Compound & Space group & System & Theory & Remark & Result & experiment \\
\hline
YLaAl2Si2 & Imm2 & - & DFT-PBE & - & density 4.326 g/cm³; mean distance to the nearest neighbour 2.676 Å; lattice constant a 4.215 Å; lattice constant b 4.226 Å; lattice constant c 14.57 Å; mean distance from the Y site to its 12 nearest neighbours 3.210 Å & - \\
Mo1 N2 V1 & R$\bar{3}$m & - & SevenNet-l3i5 (machine-learned potential) & doubtful: it relaxed to a cell whose proportions differ from the given one's by over 8% & energy of formation -0.57 eV/atom & - \\
CuAu-type InGaP$_{2}$ & - & - & PET-OMat-S (machine-learned potential) & - & bulk modulus 67 GPa & - \\
Al2 P1 Sb1 & R3m & - & DFT-PBEsol & - & hole mass (harmonic mean over directions) 0.227 m_e & - \\
Ba6GaN5 & P63/mcm & - & DFT-PBE & - & elastic constant C44 5.35 GPa; Poisson's ratio (Hill average) 0.383 & - \\
SrCu2Sb2 & P-3m1 & - & DFT-r2SCAN & - & density 6.163 g/cm³; mean distance to the nearest neighbour 2.736 Å; lattice constant a 4.455 Å; lattice constant c 7.184 Å; mean distance from the Cu site to its 4 nearest neighbours 2.596 Å & - \\
pyrochlore Bi2Sn2O7 & Fd-3m & - & WC & - & hole mass (harmonic mean over directions) 3.085 m_e & - \\
Ge1 O4 Zr1 & P2$_{1}$/m & uniaxial [010] strain of +2% & DFT-PBE & - & longest distance from Zr to its first shell of neighbours 2.208 Å; mean transverse strain -0.127 % & - \\
Ga1 P1 & - & - & GFN1-xTB (tight binding) & without LO-TO splitting & top optical phonon 300 cm-1 & highest zone-centre phonon = 364.8 cm⁻¹ (far-infrared ellipsometry) \\
φ-AgIn$_{2}$ & I4/mcm & - & DFT-r2SCAN & - & volume 22.5 Å³/atom & volume = 22.17 Å³/atom (diffraction) \\
Ba2 Hf1 O6 Zr1 & P4/mmm & - & DFT (LDA) & - & computed band gap 3.29 eV & - \\
Al1 O6 Sr2 Ta1 & C2/m & uniaxial [010] strain of -1.5% & DFT-r2SCAN & - & computed smallest direct gap 4.118 eV & - \\